First-principles data

Within PBEsol+DMFT, SrNiCuZn in R3m, rhombohedral is found to have a long-time d-shell moment in the paramagnet (maximum over sites) of 0.053 μB, a largest instantaneous d-electron local moment of 0.877 μB and a quasiparticle mass enhancement 1/Z of 1.133.

Sc₂HfAu in P4/mmm, tetragonal was studied in GGA-PBEsol, where its lowest ω_opt(Γ) (< 0 if imaginary) equals 81.18 cm⁻¹.

Within rVV10, HgSnS₂ in P6₃mc, hexagonal is found to have a V/N of 27 Å³ per atom.

Within r2SCAN meta-GGA, ScHfIr₂ in Fm-3m, cubic is found to have a V/N of 17 Å³ per atom.

Within HSE06 hybrid DFT, Cs₂MoOBr₅ in I4mm, tetragonal (-1.5% equibiaxial strain in (001)) is found to have a lowest ω_opt(Γ) (< 0 if imaginary) of 13.62 cm⁻¹.

MgZn₂O₃ in P3m1, trigonal was studied in PET-OMAD-S (machine-learned potential), where its lattice thermal conductivity (κxx + κyy + κzz)/3 at 300 K equals 32.89 W/(m K), its κ_lat ⊥ c at 300 K equals 35.57 W/(m K), its c-axis lattice thermal conductivity at 300 K equals 27.53 W/(m K) and its orientation-averaged phonon thermal conductivity at 300 K for isotopically pure material equals 35.31 W/(m K).

Within r2SCAN meta-GGA, CaSr₃S₄ in P4/mmm, tetragonal (remark: doubtful) is found to have an effective mass of electrons of 0.42 m0.

Within HISS, defect chalcopyrite CdGa2S4 in I-4 is found to have a V/N of 23 Å³ per atom. Experiment gives CdGa2S4 (I-4) a volume of 22.37 Å³/atom (diffraction).

Within MACE-MPA-0 (machine-learned potential), ScTiNO2 in I212121 is found to have an enthalpy of formation of -2.7 eV per atom.

Within HSE06 hybrid DFT, TiCoPtGa in I-4m2, tetragonal (external pressure of 8 GPa) is found to have a density of states within about 0.2 eV of the Fermi energy of 0.084 states/eV per atom.

Ti3NbSi2 in Cmmm was studied in GGA-PBEsol (remark: without LO-TO splitting), where its highest optical phonon frequency at Γ equals 359 cm⁻¹.

SrHOBr in P63mc (on the lattice of SrHOCl) was studied in DFT-LDA, where its calculated bandgap energy equals 4.5 eV.